First-principles data

At the DFT (r2SCAN) level, a CoIr2(015) slab (space group No. 71) shows a surface energy of 2.47 J/m². According to r2SCAN+rVV10, K2CdGeS4 (space group No. 121) has a density of 3.40 g/cm^3, a formation energy with respect to competing phases of -5 meV/atom and a cohesion energy of 3.48 eV per atom. According to DFT (r2SCAN), an YPd2Cu2Ag(112) slab (space group No. 44) has a surface energy of 1.53 J/m². At the the study of doping limits (r2SCAN+rVV10, against HSE06's band edges) level, AgZnGaTe3 (space group C222) shows an n-type Fermi-level pinning position below the conduction band edge of 0.36 eV, a p-type doping limit above the VBM of 0.10 eV and a lesser of the p-type doping limit above E_V and the n-type doping limit below E_C of 0.10 eV. According to hybrid DFT (HSE06), rhombohedral zinc germanate has a calculated smallest valence-to-conduction band separation at the same k-point of 4.07 eV and a calculated band gap including spin-orbit coupling of 4.07 eV. In the lab, Zn2GeO4 (R-3) shows a band gap of 4.6 eV (willemite) and a band gap of 4.4 eV (powder, diffuse reflectance). According to RPBE, a HfIr3(111) slab (space group No. 221) has a RPBE adsorption energy of O of -0.33 eV, a RPBE adsorption energy of N of -1.20 eV and a difference in energy of adsorption (N minus O) at the GGA-RPBE level of -0.866 eV. At the hybrid DFT (HSE06) level, KSbTe2 (space group No. 166) shows a calculated energy band gap of 1.21 eV. At the r2SCAN+D4 level, Y4Ir2Cl (space group No. 166) (remark: the magnetic order is undecided) shows a largest atomic magnetic moment of 0.03 Bohr magnetons, a magnetization of 0.04 T and a Fermi-level spin polarization magnitude of 11 %. According to DFT (r2SCAN), LaCo2As2 (space group No. 139) has a bulk elastic modulus of 101 GPa. At the r2SCAN+rVV10 level, Zr3Te2S4 (space group P-3m1) shows a heat of formation of -1.52 eV per atom. At the DFT (r2SCAN) level, Heusler Rh2MnSn shows a heat of formation of -0.59 eV per atom. At the DFT (r2SCAN) level, an Al interstitial defect in YMg4Pd (space group No. 51) (remark: with one Pd atom pushed out of its site, with the framework broken) shows a binding energy of an extra aluminum atom to the host lattice of -0.56 eV. According to DFT (r2SCAN), La3IrSi2 (space group No. 62) has a total magnetic moment per atom of 0.00 μB/atom. At the the study of a defect (r2SCAN+rVV10, against HSE06's band edges) level, a Cl interstitial defect in ordered Hg0.25Cd0.75S (space group No. 215) shows a defect formation energy at mid-gap under the most favorable growth conditions of 2.16 eV and a formation energy of the interstitial with the Fermi level at midgap, referenced to the pure element of 0.80 eV. At the DFT (r2SCAN) level, a MnFe8(301) slab (space group No. 139) shows a surface energy of 2.36 J/m². At the DFT (r2SCAN) level, a Ta5Ge3(310) slab (space group No. 140) shows a vacuum work function of 4.45 eV.